First-principles data

compound; symmetry; case; method; remark; ionization potential [eV]; expt.
VCrBr3Cl3; -; atomically thin sheet; DFT (PBE); doubtful; 5.7; -
γ-InSe; -; atomically thin sheet, 1 layer; r2SCAN+D4; -; 6.3; -
pyrite-type ZnSe2; No. 205; (110)-oriented surface, 8.8 Å film; DFT (PBEsol); -; 5.2; -
orthorhombic SiGe; No. 40; (100)-oriented surface, 7.8 Å film, hydrogen-capped; DFT (r2SCAN); -; 4.7; -
AlN; Fm-3m; (001) surface, 10.1 Å film; HSE06@PBE; -; 5.6; AlN (P63mc): ionisation energy = 9.5 eV (air-exposed epitaxial film, unchanged after sputter and anneal, synchrotron ARUPS)
tetragonal BaMoS4; No. 88; (001)-oriented surface, 4.1 Å film; DFT (r2SCAN); -; 6.1; -
LiI; -; slab model of the (001) surface, about 15 Å thick; HSE06@PBE; -; 6.6; -
chalcopyrite CuGaSe2; -; (110)-oriented surface, 4.0 Å film; DFT (PBEsol); -; 5.6; -
tetragonal SnHfO4; No. 109; (110)-oriented surface, 9.7 Å film; DFT (LDA); -; 8.1; -
vacancy-ordered double perovskite Rb2SnCl6; Fm-3m; (111) surface, 11.7 Å film; DFT (r2SCAN); -; 7.2; -
trigonal PbAs2O6; No. 162; (11-20)-oriented surface, 5.0 Å film; hybrid DFT (HSE06); -; 8.0; -
cubic K2SiF6; Fm-3m; (110) surface, 11.5 Å film; PBE+D3(BJ); -; 8.3; -
wurtzite CdO; -; (10-10)-oriented surface, 9.3 Å film; DFT (LDA); -; 5.9; -
zinc-blende GaP; -; (110)-oriented surface, 7.8 Å film; DFT (PBEsol); -; 5.4; ionisation energy = 6.01 eV ((110) face)
β-MgCl2; No. 164; atomically thin sheet, 2 layers; DFT (LDA); -; 8.3; -
alpha-WO3; No. 130; (100)-oriented surface, 5.3 Å film; DFT (PBEsol); -; 8.4; -
trigonal MgZn3O4; No. 156; (11-20)-oriented surface, 6.6 Å film; HSE06@PBE; -; 7.4; -
monoclinic Sn2PtS3Se3; No. 8; atomically thin sheet, 1 layer; HSEsol; doubtful; 6.3; -
orthorhombic In2O3; No. 60; (010)-oriented surface, 11.0 Å film; r2SCAN+D3(BJ)-ATM; -; 6.6; In2O3 (Ia-3): ionisation energy = 8.15 eV
Fe2P-type BaCl2; -; (10-10)-oriented surface, 13.9 Å film; DFT (PBE); -; 6.9; -
CdAs; Pbca; (010) surface, 11.7 Å film; DFT (PBE); -; 4.6; -
1T-PtSe2; -; atomically thin sheet, 1 layer; r2SCAN+rVV10; -; 6.0; -
trigonal MnZnS2; No. 156; (11-20)-oriented surface, 3.8 Å film; DFT (LDA); not the ground state; 5.3; -
rock-salt NaF; Fm-3m; (001) surface, 9.0 Å film; DFT (PBE); -; 6.8; -